Calculated properties

Calculations on ordered InP$_{0.375}$As$_{0.625}$ (space group Amm2, orthorhombic) with LDA yield a volume of 26.6 Å³ per atom.
When CdTe (F-43m) at ambient pressure is measured, the volume is 34.01 Å³/atom (diffraction). With PBEsol, we obtain for CdTe (space group P6$_{3}$/mmc, hexagonal) (under 1 GPa) a volume of 27.0 Å³ per atom.
With MACE-MPA-0 (machine-learned potential), we obtain for Ba2GeHgO5 (space group Pmm2) a volume of 18.1 Å³ per atom.
With MACE-MPA-0 (machine-learned potential), we obtain for Lu$_{2}$IrCoC$_{2}$ (space group Pmmm, orthorhombic) a volume of 14.9 Å³ per atom.
With MACE-MPA-0 (machine-learned potential), we obtain for MnFe2Co4Ni5 (space group Pmmm) a volume of 11.3 Å³ per atom.
With PET-OMAD-S (machine-learned potential), we obtain for Ag$_{2}$CuSn (space group Pmm2, orthorhombic) a volume of 16.8 Å³ per atom.
With LDA, we obtain for CaZn2 (space group Imma) (at 2 GPa) a volume of 18.4 Å³ per atom.
With LDA, we obtain for GaSbP$_{2}$ (space group P3m1, trigonal) a volume of 23.2 Å³ per atom.
Calculations on MgSiAs$_{2}$ (space group R-3m, rhombohedral) ((0001) in-plane biaxial strain of +2%) with PBE yield a volume of 19.8 Å³ per atom.
With PBE, we obtain for TiVGe$_{2}$ (space group Pmmm, orthorhombic) a volume of 15.3 Å³ per atom.
With r²SCAN, we obtain for Co$_{3}$Au (space group Pm-3m, cubic) a volume of 12.7 Å³ per atom.
With SevenNet-l3i5 (machine-learned potential), we obtain for Mn$_{3}$AlC (space group Pm-3m, cubic) a volume of 11.0 Å³ per atom.
Calculations on SnSi$_{5}$C$_{6}$ (space group R3, rhombohedral) ((0001) in-plane biaxial strain of -1.6%) with GFN1-xTB (tight binding) yield a volume of 11.3 Å³ per atom.
With PET-MAD-S 1.6 (machine-learned potential), we obtain for TiMoIr3Co3 (space group P-4m2, #115) (biaxially strained by +1% in the (001) plane) a volume of 13.1 Å³ per atom.
With rev-vdW-DF2, we obtain for W2STe3 (space group P3m1) a volume of 23.3 Å³ per atom.
With r²SCAN, we obtain for ordered Sn$_{0.5}$Ge$_{0.5}$O$_{2}$ (space group Cmmm, orthorhombic) a volume of 10.7 Å³ per atom.
Calculations on AlV$_{3}$O$_{6}$ (space group R3, rhombohedral) with PBE yield a volume of 9.9 Å³ per atom.
Experimentally, HgTe (F-43m) has a volume of 33.85 Å³/atom (diffraction). Calculations on rock-salt HgTe with r2SCAN+rVV10 yield a volume of 27.6 Å³ per atom.
Calculations on Zn4S3Te (space group Cm) (-1% biaxial strain in the (001) plane) with Stillinger-Weber (force field) yield a volume of 22.0 Å³ per atom.
Calculations on Na$_{9}$Ga$_{4}$ (space group Cmcm, orthorhombic) ((001) in-plane biaxial strain of -3%) with PBEsol yield a volume of 24.5 Å³ per atom.
Calculations on Pb$_{6}$SnSe$_{7}$ (space group R-3, rhombohedral) with SevenNet-0 (machine-learned potential) yield a volume of 29.8 Å³ per atom.
As measured, ScAgSn (P-62m) has a volume of 20.94 Å³/atom (293 K, diffraction). With PET-OMAD-S (machine-learned potential), we obtain for ScAgSn (space group P-62m, hexagonal) a volume of 20.6 Å³ per atom.
Experimentally, unstrained Li2MnF6 (P-3m1) has a volume of 10.44 Å³/atom (diffraction). Calculations on Li$_{2}$MnF$_{6}$ (space group P4$_{2}$/mnm, tetragonal) ((001) in-plane biaxial strain of -0.8%) with PBEsol yield a volume of 10.1 Å³ per atom.
With PBEsol, we obtain for GaAlO$_{3}$ (space group Cm, monoclinic) ((001) in-plane biaxial strain of -1.5%) a volume of 9.8 Å³ per atom.
When Ag2O (Pn-3m) is measured, the volume is 17.98 Å³/atom (diffraction). Calculations on cuprite-type Ag$_{2}$O with r2SCAN+rVV10 yield a volume of 17.6 Å³ per atom.
Calculations on Ge2Mn6Sn4Y (space group P6/mmm) with PBE yield a volume of 16.5 Å³ per atom.
With PET-MAD-S 1.6 (machine-learned potential), we obtain for In3ScAl2N6 (space group P31m) a volume of 13.5 Å³ per atom.
With PET-OMAD-S (machine-learned potential), we obtain for CuAu-ordered Ga$_{0.5}$Al$_{0.5}$N a volume of 10.9 Å³ per atom.
With MACE-MPA-0 (machine-learned potential), we obtain for HfZrGe$_{2}$O$_{8}$ (space group I-4m2, tetragonal) a volume of 12.0 Å³ per atom.
With PBEsol, we obtain for NbTi$_{3}$O$_{8}$ (space group Immm, orthorhombic) ((001) in-plane biaxial strain of -1%) a volume of 10.5 Å³ per atom.
Calculations on Cr$_{3}$WMo$_{2}$N$_{6}$ (space group Cm, monoclinic) (uniaxially strained by -1% along [010]) with PBEsol yield a volume of 8.9 Å³ per atom.
Experiment gives SiO2 (Fd-3m) a volume of 15.04 Å³/atom (diffraction). Calculations on ideal beta-cristobalite SiO$_{2}$ with PBEsol+U yield a volume of 17.1 Å³ per atom.